Q: What does WC give for the (110) rocksalt hafnium carbide surface (6.6 Å film) (remark: doubtful: it includes the strain energy of another functional's geometry)?
A: The surface energy is 3.72 J/m2.
In the lab, HfC (phase not stated) shows a mean surface energy of 2.13 J/m² (1723 K, multiphase equilibrium).

Task: estimate the HSEsol result for a 2D slab of beta-indium monoselenide (2 layers).
Answer: computed smallest direct gap 1.828 eV
In the lab, bulk InSe (P63/mmc) shows a band gap of 1.34 eV (single crystal, 17 K, optical absorption edge).

Task: estimate the PBE result for the (11-20) surface of PdNi in R-3m (8.1 Å film).
Answer: surface energy 1.70 J/m2

Q: What does PBE+D3 give for the (010) surface of Si2GeN4 in P21/m (6.0 Å film)?
A: The ionization energy is 6.17 eV.

Task: estimate the GFN1-xTB (tight binding) result for hexagonal WNbS₄ in P6̄m2 (under +3% of biaxial strain in the (0001) plane).
Answer: density of states within about 0.4 eV of the Fermi level 0.499 states/eV per atom

Task: estimate the r²SCAN result for a neutral lithium vacancy defect in NaTl-type GaLi (32-atom cell, Li-rich) (remark: doubtful).
Answer: formation energy -0.21 eV

Task: estimate the PBE result for Co substituting for Ni (next to 1 Ag, 3 Cu, 6 Ni and 4 Sn) in Ni4AgCuSn2 in R-3m (under +1.6% of biaxial strain in the (0001) plane ({111} on the underlying cubic axes), 25% Co).
Answer: density of states within about 0.4 eV of the Fermi level 0.723 states/eV per atom, spin polarisation near the Fermi level -23.16 %, net spin moment of the cell 1.081 μB and largest spin moment on one atom 0.884 μB

Q: What does PET-OMat-S (machine-learned potential) give for the (010) FeB-type titanium monosilicide surface in Pnma (7.3 Å film)?
A: The surface energy is 1.87 J/m2.

Task: estimate the PBEsol result for the (010) monoclinic NiPdGe₂ surface in P2₁/m (7.0 Å film) (remark: doubtful).
Answer: density of states within about 0.2 eV of the Fermi level 0.419 states/eV per atom

Task: estimate the LDA result for rocksalt hafnium nitride in Fm3̄m.
Answer: density of states within about 0.2 eV of the Fermi level 0.311 states/eV per atom and mean Fermi velocity 10.74 10⁵ m/s

Q: What does rev-vdW-DF2 give for antimony incorporated on the tellurium sublattice (site 1 of 2) in trigonal ordered WS₀.₅Se₀.₅Te in P3m1 (1 in 8)?
A: The substitution energy is 0.95 eV.

Q: What does PBEsol give for the (112̄0) rhombohedral ordered Cd₀.₈Hg₀.₂S₀.₂Se₀.₈ surface in R3m (4.3 Å film)?
A: The electron affinity is 3.93 eV.

Task: estimate the PBE result for PbAs2O6 in P-31m.
Answer: formation energy -1.22 eV/atom

Q: What does rev-vdW-DF2 give for a sheet of HfSeTe in P3m1 (3 layers) (remark: doubtful)?
A: The work function is 5.11 eV.

Q: What does r²SCAN give for a (110) thin film of tungsten (W) (about 9 Å thick)?
A: The computed band gap is 0.00 eV.

Task: estimate the PBEsol result for orthorhombic PtTi₂Ba₄O₁₀ in Cmce.
Answer: lattice constant a 5.743 Å, lattice constant b 13.27 Å and lattice constant c 13.04 Å
Experiment gives PtTi2Ba4O10 (Cmce) a = 5.77, b = 13.33, c = 13.09 Å (on the paper's own axes).